DFT results

r²SCAN+U predicts that Mn3Cr3O8 (C2/m) (at 600 K) has a phonon frequency below which 50% of the heat is carried of 81 cm-1 and a phonon frequency below which 90% of the heat is carried of 232 cm-1.

HSE06 + spin-orbit coupling predicts that holes in Ga2AlN3 (Imm2) has a 600 K Seebeck coefficient when doped to 1e+18 carriers per cubic centimeter of 734 μV/K, a 600 K Seebeck coefficient when doped to 1e+19 carriers per cubic centimeter of 536 μV/K, a 600 K Seebeck coefficient when doped to 1e+20 carriers per cubic centimeter of 342 μV/K and a 600 K Seebeck coefficient when doped to 1e+21 carriers per cubic centimeter of 164 μV/K.

r²SCAN and r²SCAN+rVV10 predicts that hexagonal Rb3Sb has a largest ω_LO among the polar modes of 109 cm-1.

r²SCAN predicts that Sr3GeO5 (P-43m) has a C11 of 118 GPa, a C12 of 76.7 GPa and a C44 of 48.4 GPa.

r²SCAN+rVV10 predicts that gamma-N has a calculated smallest direct gap of 7.71 eV. As measured, N2 (Pa-3) has an optical gap of 8.5 eV (film, 6 K, VUV absorption).

r²SCAN predicts that LiErW2O8 (P2/c) (at 300 K) has a lattice thermal conductivity along the a axis within a single 100 nm grain of 2.1 W/m·K, an intragrain lattice thermal conductivity along b for a grain size of 100 nm of 1.1 W/m·K and a κ_L along c in a single 100 nm grain of 1.6 W/m·K.

r²SCAN predicts that SmCrS3 (Pnma) (at 600 K) has a lattice thermal conductivity κ_L in the a direction of 1.4 W/m·K, a lattice contribution to the b-axis thermal conductivity of 3.5 W/m·K and a lattice thermal conductivity along [001] of 1.7 W/m·K.

r²SCAN + spin-orbit coupling predicts that n-type conduction in V2O5 (P2_1/c) has a 900 K Seebeck coefficient when doped to 1e+18 carriers per cubic centimeter of -742 μV/K, a 900 K Seebeck coefficient when doped to 1e+19 carriers per cubic centimeter of -544 μV/K, a 900 K Seebeck coefficient when doped to 1e+20 carriers per cubic centimeter of -349 μV/K and a 900 K Seebeck coefficient when doped to 1e+21 carriers per cubic centimeter of -171 μV/K.

r²SCAN gives SrCu2GeS4 (P3_221) a specific heat at constant volume at 298 K of 0.439 J g⁻¹ K⁻¹.

r²SCAN+U predicts that rock-salt NiO has a pressure coefficient of the highest-frequency mode of 4.5 cm-1/GPa, a Grüneisen parameter γ_i of the highest-wavenumber mode of 2.48, a γ_min for phonon modes with ω ≥ 50 cm-1 of 2.48 and a bulk modulus of 213 GPa. Experiment gives it a bulk modulus of 191 GPa.

r²SCAN+rVV10 predicts that GaSnON (Pca2_1) has a root-mean-square displacement of Ga along one axis at 298 K of 0.074 Å, a root-mean-square displacement of Sn along one axis at 298 K of 0.085 Å, a root-mean-square displacement of O along one axis at 298 K of 0.094 Å and a root-mean-square displacement of N along one axis at 298 K of 0.077 Å.

r²SCAN+rVV10 and r²SCAN predicts that Ga2TeSeS (Cc) (remark: signs depend on the cell's orientation) has a piezoelectric strain constant d11 of 3.5 pC/N, a piezoelectric strain constant d12 of 1.0 pC/N, a piezoelectric strain constant d13 of -1.0 pC/N, a piezoelectric strain constant d15 of 5.2 pC/N, a piezoelectric strain constant d24 of 6.2 pC/N and a piezoelectric strain constant d26 of 3.9 pC/N.